Simulation summary

At the GGA-PBEsol level, Pt2Si [P-62m] shows a volume per atom of 14 Å³ per atom. Measurements on Pt2Si (I4/mmm) find a volume of 15.49 Å³/atom (diffraction). At the GGA-PBEsol level, O_N in titanium nitride [I4/mmm, no. 139] (doped at 1 in 16, biaxially strained by -1% in the (001) plane) shows a length of lattice vector a of 2.945 Å, a c-axis length of 4.230 Å, a ⟨dNN⟩ (dopant site, 6-fold coordination) of 2.184 Å and a volume change per atom of 0.251 %. According to GGA-PBE, a neutral Ag vacancy in LiMg3Ag4 [Im-3m] (32-atom cell) has an average outward displacement of the defect's nearest neighbors of -0.058 Å and a max. displacement of host atoms of 0.073 Å. At the GGA-PBEsol level, a beta-cobalt(001) slab (3.5 Å slab) shows an electron work function of 4.8 eV. In experiments on Co (fcc, Fm-3m), the work function is 5 eV. At the PW91 level, Ga_Co in CoV3 [Pm-3n, no. 223] (doped with 25% gallium) shows a DOS within ~0.4 eV of EF of 1.163 states/eV per atom. According to r²SCAN+D3(BJ), rhombohedral antimony triiodide has a length of lattice vector a of 7.446 Å and a c-axis length of 20.82 Å. Experimentally, SbI3 (R-3) has a = 7.505, c = 20.966 Å (rhombohedral, 300 K, hexagonal setting, synchrotron powder XRD). According to GFN1-xTB (tight binding), a neutral W vacancy (site 2 of 4) in WSSe [Pm] (24-atom cell) has a computed gap between the highest occupied and lowest unoccupied levels of 0.111 eV. According to GGA-PBEsol, a slab model of the (010) surface of AlInN2 (≈12-Å-thick layer with the outermost In substituted by Ga, indices in the ordered crystal's lattice basis) has an EA of 4.3 eV.